Simulation summary

compound & space group & system & method & remark & result & experiment \\
\hline
GaKSe$_2$ & C2/c & - & HSE06 & - & lattice constant a 8.595 Å; lattice constant b 10.82 Å; lattice constant c 6.316 Å & - \\
Tl$_3$Sr & - & (111) thin film, slab thickness of about 8 Å & PBEsol & - & lattice constant a 6.893 Å; mean distance to the nearest neighbour 3.369 Å; height between the outermost atoms 5.779 Å & - \\
GaCu$_3$Sc$_2$ & R$\bar{3}$m & substitutional Cd impurity at the Ga site, 1-in-4 replacement & r2SCAN & - & lattice constant a 5.106 Å; lattice constant c 12.41 Å; mean distance from the doped site to its 6 nearest neighbours 2.604 Å; change in volume per atom 2.052 % & - \\
Cd$_4$MgS$_2$Te$_3$ & R3m & - & HSE06 & - & lattice constant a 4.430 Å; lattice constant c 54.30 Å & - \\
TiLi$_2$F$_6$ & P4$_2$/mnm & substitutional O impurity at the F site (site 1 of 2), x_O = 4.17% & HSE06 & - & lattice constant a 4.665 Å; lattice constant c 8.945 Å; mean distance from the doped site to its 3 nearest neighbours 2.003 Å; change in volume per atom 0.557 % & - \\
CrMoNb$_6$ & I4/mmm & - & r2SCAN & - & lattice constant a 4.542 Å; lattice constant c 13.07 Å & - \\
PtNb$_7$ & R$\bar{3}$m & - & r2SCAN & - & lattice constant a 9.323 Å; lattice constant c 11.19 Å & - \\
chalcopyrite AlCuSe$_2$ & - & substitutional C impurity at the Se site, x_C = 3.12% & r2SCAN & - & lattice constant a 5.571 Å; lattice constant c 10.96 Å; mean distance from the doped site to its 4 nearest neighbours 1.929 Å; change in volume per atom -1.622 % & - \\
Ag$_2$O$_3$ & Fdd2 & substitutional In impurity at the Ag site, 1-in-12 replacement & r2SCAN & - & lattice constant a 10.54 Å; lattice constant b 12.94 Å; lattice constant c 3.687 Å; mean distance from the doped site to its 4 nearest neighbours 2.148 Å; change in volume per atom 0.450 % & - \\
RuUSi & Pnma & - & PBEsol & doubtful: the cells may be in different spin or electronic states, so their differences needn't come from the stated change & lattice constant a 7.385 Å; lattice constant b 3.767 Å; lattice constant c 6.989 Å & - \\
SnInMg$_6$ & P4/mmm & substitutional Tl impurity at the In site, 1-in-8 replacement & r2SCAN & - & lattice constant a 4.457 Å; lattice constant c 8.969 Å; mean distance from the doped site to its 12 nearest neighbours 3.160 Å; change in volume per atom 0.036 % & - \\
Bi$_2$Pd$_4$Sr$_3$Sb$_2$ & P$\bar{3}$m1 & - & PBEsol & - & lattice constant a 4.754 Å; lattice constant c 13.91 Å & - \\
ZnCdSi$_2$As$_4$ & I$\bar{4}$ & substitutional Au impurity at the Zn site, 1-in-8 replacement & r2SCAN & - & lattice constant a 5.776 Å; lattice constant c 10.92 Å; mean distance from the doped site to its 4 nearest neighbours 2.536 Å; change in volume per atom 0.303 % & - \\
delafossite CuInO2 & R-3m & W substituting for In, 1 in 7 & r2SCAN & - & lattice constant a 3.323 Å; lattice constant c 17.25 Å; mean distance from the doped site to its 6 nearest neighbours 2.117 Å; change in volume per atom -0.084 % & - \\
TiMoAlN & P63mc & - & r2SCAN & - & lattice constant a 2.962 Å; lattice constant c 13.62 Å & - \\
Al$_2$AuTi & P4/mmm & - & r2SCAN & - & lattice constant a 4.050 Å; lattice constant c 3.831 Å & - \\
pyrochlore Pt$_2$Tl$_2$O$_7$ & - & substitutional Ga impurity at the Tl site, 1-in-8 replacement & r2SCAN & - & lattice constant a 10.14 Å; mean distance from the doped site to its 8 nearest neighbours 2.298 Å; change in volume per atom -1.432 % & - \\
GaBPSb & P3m1 & Sn substituting for P, 1 in 9 & r2SCAN & - & lattice constant a 3.774 Å; lattice constant c 6.347 Å; mean distance from the doped site to its nearest neighbour 2.226 Å; change in volume per atom 1.863 % & - \\
ordered MoS$_{0.5}$Se$_{0.5}$Te & - & sheet & r2SCAN & - & lattice constant a 3.397 Å; lattice constant b 5.849 Å; height between the outermost atoms 3.801 Å & - \\
Al$_3$Y$_2$Si$_2$ & C2/m & substitutional Hf impurity at the Y site, 1-in-8 replacement & r2SCAN & - & lattice constant a 10.07 Å; lattice constant b 4.012 Å; lattice constant c 6.577 Å; mean distance from the doped site to its 11 nearest neighbours 2.983 Å; change in volume per atom -2.023 % & - \\
α-SnS & Pnma & Ir substituting for Sn, 1 in 16 & HSE06 & - & lattice constant a 11.65 Å; lattice constant b 4.005 Å; lattice constant c 4.301 Å; mean distance from the doped site to its 3 nearest neighbours 2.384 Å; change in volume per atom -0.962 % & - \\
1T-HfTe$_2$ & - & substitutional Ir impurity at the Hf site, 1-in-9 replacement & r2SCAN+rVV10 & - & lattice constant a 3.928 Å; lattice constant c 6.797 Å; mean distance from the doped site to its 6 nearest neighbours 2.737 Å; change in volume per atom -1.796 % & - \\
WNiO$_4$ & P2/c & substitutional Sb impurity at the W site, x_Sb = 25% & r2SCAN & not the ground state & lattice constant a 4.557 Å; lattice constant b 5.629 Å; lattice constant c 4.929 Å; mean distance from the doped site to its 6 nearest neighbours 2.001 Å; change in volume per atom -0.598 % & - \\
CrB-type YGe & Cmcm & - & r2SCAN & - & lattice constant a 4.286 Å; lattice constant b 10.73 Å; lattice constant c 3.954 Å; density 5.901 g/cm³; mean distance to the nearest neighbour 2.828 Å; shortest distance between two atoms 2.685 Å & a = 4.262, b = 10.694, c = 3.941 Å (powder, diffraction, on the paper's own axes) \\